DFT results

Calculations on AgAl$_6$Cu$_2$ (#10) with PET-OMAD-S (machine-learned potential) yield a shear modulus (Hill average) of 36.42 GPa, a Young's modulus (Hill average) of 95.87 GPa, a Poisson's ratio (Hill average) of 0.316, a longitudinal speed of sound in a polycrystal of 5.594 km/s, a transverse speed of sound in a polycrystal of 2.901 km/s and an elastic Debye temperature of 376.6 K.
Calculations on α-molybdenum diboride (#191) with revTPSS yield a volume of 8.7 Å³ per atom. In experiments on it, the volume is 8.27 Å³/atom (diffraction).
With DFT (PBEsol), we obtain for ordered Ga$_{0.5}$Al$_{0.5}$N (#156) (+3% [0001] uniaxial strain, lateral dimensions fixed) a static dielectric constant of 9.8.
Calculations on CrLa$_4$LiO$_8$ (#65) with PBE+U yield a magnetic moment of 0.00 μB per atom.
With DFT (PBE), we obtain for CdMnO$_6$Ti$_2$ (#148) (R$\bar{3}$ chemical order, 100% hetero-pairs) a theoretical band gap of 1.47 eV.
With DFT (PBE), we obtain for ordered MgSn$_{0.5}$Ge$_{0.5}$N$_2$ (#7) (-0.75% isotropic strain within the (100) plane) an electron effective mass of 0.20 electron masses.
Calculations on Cd$_2$MgSe$_3$ (#119) with DFT (PBE) yield a volume of 28.7 Å³ per atom.
With DFT (PBE), we obtain for B2 MnRh a density of states within about 0.2 eV of the Fermi level of 0.725 states/eV per atom, a mean Fermi velocity of 4.418 10⁵ m/s, a spin polarisation near the Fermi level of 74.38 % and a largest spin moment on one atom of 3.341 μB. In the lab, MnRh (tetragonal CuAu (L1_0) type, P4/mmm) shows an ordered moment of 2.3 μB (for Mn, 77 K, neutron diffraction).
With DFT (PBEsol), we obtain for InGaAs2 (P3m1) a lowest optical phonon at the zone centre (negative if imaginary) of 42.81 cm⁻¹.
With DFT-LDA, we obtain for ordered Al$_{0.5}$Ga$_{0.5}$P (#59) (remark: doubtful) a density of states within about 0.2 eV of the Fermi level of 0.453 states/eV per atom.
Calculations on ordered W$_{0.5}$Mo$_{0.5}$S$_2$ (#187) with GFN1-xTB (tight binding) (remark: doubtful: it relaxed to a cell whose proportions differ from the given one's by over 8%) yield a volume of 17.3 Å³ per atom.
With DFT (PBE), we obtain for Ca3SiSe (P3m1) a volume of 29.0 Å³ per atom.
Calculations on AlIn$_5$PSb$_5$ (#8) (ε_[100] = -1%, uniaxial) with MACE-MPA-0 (machine-learned potential) yield an energy relative to the unstrained cell of 0.349 meV/atom and a uniaxial stress, positive in tension of -0.329 GPa.
With DFT (PBE), we obtain for cubic rubidium hexafluorosilicate (#225) an electron effective mass of 0.55 electron masses.
Calculations on AlAsBiGa (#25) with r2SCAN meta-GGA yield a formation energy of -0.22 eV per atom.
Calculations on Co3Pt2Pd (P4/mmm) with EAM (force field) yield an elastic constant C44 of 97.33 GPa.
With WC, we obtain for a sheet of TaS2 a density of states within about 0.2 eV of the Fermi level of 0.757 states/eV per atom.
With DFT (PBE), we obtain for O$_9$Pb$_3$SnTi$_2$ (#99) (+1.5% isotropic strain within the (001) plane) (remark: doubtful: it includes the strain energy of another functional's geometry) an energy relative to the unstrained cell of 0.611 meV/atom.
Calculations on Co$_3$Pd (#44) (AFM stacking of FM (100) layers) with DFT (PBEsol) yield a volume of 11.6 Å³ per atom.
Calculations on P$_4$Si$_3$ (#159) with DFT (PBEsol) yield a lowest optical phonon at the zone centre (negative if imaginary) of 77.51 cm⁻¹.
Calculations on Ti3CrMo2N6 (P-6) (+1.5% biaxial strain in the (0001) plane) with SevenNet-0 (machine-learned potential) yield an energy relative to the unstrained cell of 4.936 meV/atom and a mean in-plane stress, positive in tension of 5.000 GPa.
Calculations on antiperovskite BiNSr$_3$ with PET-OMAD-S (machine-learned potential) yield a volume of 27.6 Å³ per atom.
Calculations on Li3SrAlTe4 (P-43m) (+2% biaxial strain in the (001) plane) with DFT-LDA yield an electron effective mass of 0.30 electron masses.
Calculations on ThAu2 (P6/mmm) with DFT-LDA yield a lowest optical phonon at the zone centre (negative if imaginary) of 67.67 cm⁻¹.